DFT results

InAgO (space group Cmme, no. 67) was studied in PBE+D3, where its V/N equals 19.2 Å^3/atom. PtWO4 (space group P2/c, no. 13) was studied in DFT-PBE, where its V/N equals 12.1 Å^3/atom. TiVO4 (space group I-4m2, no. 119) (starting structure Pmn2_1) was studied in SevenNet-0 (machine-learned potential), where its V/N equals 11.6 Å^3/atom. TiMoRuAu (space group F-43m) (at 2 GPa) was studied in PET-OMat-S (machine-learned potential), where its V/N equals 15.8 Å^3/atom. Within DFT-PBEsol, Y3Si6N11 (space group P4bm, no. 100) ((110)-plane biaxial strain: -2.25%) is found to have a V/N of 11.4 Å^3/atom. Within PET-OMAD-S (machine-learned potential), TaVC2 (space group P-6m2, no. 187) (at 3 GPa) is found to have a V/N of 9.7 Å^3/atom. Within rev-vdW-DF2, PbTiCl6 (space group R3, no. 146) is found to have a V/N of 27.5 Å^3/atom. MgScGe2 (space group Amm2, no. 38) ((001)-plane biaxial strain: -1.6%) was studied in PET-OMAD-S (machine-learned potential), where its V/N equals 18.3 Å^3/atom. InSbNi2O6 (space group R3, no. 146) ((0001)-plane biaxial strain: -1%) was studied in MACE-MPA-0 (machine-learned potential), where its V/N equals 11.3 Å^3/atom. Within PBE+D4, TlGaP2 (space group R3m) is found to have a V/N of 23.8 Å^3/atom. Within SevenNet-0 (machine-learned potential), C-type Y2O3 (at 8 GPa) is found to have a V/N of 14.5 Å^3/atom. Experiment gives Y2O3 (Ia-3) at ambient pressure a volume of 14.89 Å³/atom (diffraction). Ga4Al4N7P (space group Cm, no. 8) ((010)-plane biaxial strain: -2.4%) was studied in DFT-PBEsol, where its V/N equals 11.5 Å^3/atom. InAl2Sb3 (space group I-4m2, no. 119) was studied in DFT (LDA), where its V/N equals 30.3 Å^3/atom. AuScAsCl (space group P3m1) was studied in rev-vdW-DF2, where its V/N equals 25.0 Å^3/atom. PtCu3 (space group C2/m) (-0.75% biaxial strain in the (100) plane) was studied in MEAM (force field), where its V/N equals 12.7 Å^3/atom. Within PET-MAD-S 1.6 (machine-learned potential), SbSe2 (space group C2/c, no. 15) is found to have a V/N of 28.7 Å^3/atom. Within Vashishta (force field), SiO2 (space group P6322, no. 182) ((10-10)-plane biaxial strain: -1.2%) is found to have a V/N of 14.9 Å^3/atom. Experimentally, unstrained SiO2 (P3121) has a volume of 12.56 Å³/atom (diffraction). Within vdW-DF-C09, WO3 (space group Pm-3m) (-3% uniaxial strain along [110]) is found to have a V/N of 13.7 Å^3/atom. Experimentally, unstrained WO3 (P21/c) has a volume of 13.24 Å³/atom (diffraction). Within DFT (LDA), Rb3CsCl3I (space group Pm-3m, no. 221) is found to have a V/N of 37.5 Å^3/atom. WMo3S4Se4 (space group Pm, no. 6) ((001)-plane biaxial strain: -1%) was studied in GFN1-xTB (tight binding) (remark: doubtful: it relaxed to a cell whose proportions differ from the given one's by over 8%), where its V/N equals 18.3 Å^3/atom. Ti4NbN5 (space group C2/m, no. 12) (+2% strain applied along the [100] axis) was studied in PET-OMAD-S (machine-learned potential), where its V/N equals 9.6 Å^3/atom. RbZn2BO3F2 (space group R32, no. 155) was studied in DFT-PBE (remark: doubtful: it relaxed to a cell whose proportions differ from the given one's by over 8%), where its V/N equals 17.9 Å^3/atom. PbCdS2 (space group I4/mcm) was studied in PET-OMAD-S (machine-learned potential), where its V/N equals 21.8 Å^3/atom. Within DFT-r2SCAN, kesterite Cu2ZnSiSe4 is found to have a V/N of 21.1 Å^3/atom.